First-principles data

With DFT-LDA, we obtain for SnCdBr₄ (space group C2/m) a calculated bandgap of 2.05 eV. With DFT (PBE), we obtain for the (110) surface of zinc-blende CuCl (space group F-43m) (5.8 Å film) (remark: doubtful: the cells may differ in a second way, such as a distortion that only some of them made, so their differences needn't come from the stated change) a calculated bandgap of 1.55 eV. Measurements on bulk CuCl (F-43m) find a band gap of 3.4 eV (4 K). With HSE06@PBE, we obtain for AlYF₆ (space group P4/mmm) a calculated bandgap of 8.70 eV. Calculations on the (001) surface plane of stishovite (SiO₂) (space group P4₂/mnm) (4.0 Å slab) with HSE06@PBE yield a calculated bandgap of 3.86 eV. Experiment gives bulk SiO2 (P42/mnm) an optical gap of 8.75 eV (single crystal, 290 K, optical absorption threshold). With rev-vdW-DF2, we obtain for the (010) surface of Rb2NiTe2 (space group Immm) (12.3 Å film) a calculated bandgap of 0.00 eV. Calculations on a sheet of rhombohedral GeSe (space group R3m) (2 layers) with HSE06@PBE yield a calculated bandgap of 1.54 eV. Experiment gives GeSe (Pnma) a band gap of 1.26 eV (nanostructure, 4 layers, diffuse reflectance). Calculations on Ti2TaNi3Ge3 (space group Amm2) with r2SCAN meta-GGA yield a calculated bandgap of 0.00 eV. Calculations on the (010) surface plane of SnPbTe₂ (space group C2/m) (9.2 Å slab) with DFT (PBE) yield a calculated bandgap of 0.65 eV. With r2SCAN+D3(BJ), we obtain for B3 AgBr a calculated bandgap of 1.51 eV. Measurements on AgBr (Fm-3m) find a band gap of 2.5 eV (powder, UV-vis diffuse reflectance). With r2SCAN meta-GGA, we obtain for the (110) surface plane of CaC₂-I (8.1 Å slab) a calculated bandgap of 1.92 eV. Calculations on a (110) thin film of InAs (about 9 Å thick, with antimony in place of the outermost arsenic) with HSE03 yield a calculated bandgap of 1.11 eV. Calculations on an isolated sheet of BiSb₃TeSe₅ with PBEsol+D3(BJ) yield a calculated bandgap of 0.47 eV. Calculations on ordered In₀.₇₅Ga₀.₂₅Se (space group Pm) with HSE03 yield a calculated bandgap of 0.89 eV. With RPBE, we obtain for BiAlNi₂ (space group Pmn2₁) a calculated bandgap of 0.00 eV. With HSE03, we obtain for h-ScN (space group P6₃/mmc) a calculated bandgap of 1.25 eV. As measured, ScN (Fm-3m) has a band gap of 0.9 eV. Calculations on monoclinic InGaO3 (space group C2/m) with PBE+D3(BJ) yield a calculated bandgap of 1.60 eV. Experiment gives it a band gap of 3.3 eV (β-Ga2O3 type, approximate). Calculations on zinc-blende AlP with GW (G0W0 from PBEsol) yield a calculated bandgap of 2.24 eV. Experiment gives it a band gap of 2.45 eV (300 K, indirect absorption edge). With DFT (PBE), we obtain for the (010) surface plane of CuAgS (space group Pnma) (7.9 Å slab) a calculated bandgap of 1.44 eV. In experiments on bulk CuAgS (room-temperature orthorhombic (beta), Cmc21), the band gap is 0.9 eV (optical diffuse reflectance). With r2SCAN meta-GGA, we obtain for the (100) surface of cristobalite-type BAsO4 (space group I-4) (4.6 Å film) a calculated bandgap of 3.41 eV. With HSE06 hybrid DFT, we obtain for the (110) surface plane of ZnSe (8.0 Å slab) a calculated bandgap of 3.04 eV. When bulk ZnSe (F-43m) is measured, the band gap is 2.67 eV (300 K, direct). With DFT (PBE), we obtain for a sheet of Hf3SnSe8 a calculated bandgap of 0.00 eV. With DFT (PBEsol), we obtain for the (001) surface of SnS2 (space group Fd-3m) (7.8 Å film) a calculated bandgap of 1.00 eV. Measurements on bulk SnS2 (CdI2 type, P-3m1) find a band gap of 2.21 eV (indirect, optical absorption). Calculations on an isolated sheet of Sb₄SSeTe₄ (space group Cm) (1 layer thick) with DFT-LDA yield a calculated bandgap of 0.83 eV. With HSE06@PBE, we obtain for an isolated sheet of Pt₂Pd₂TeSe₃S₄ a calculated bandgap of 2.02 eV.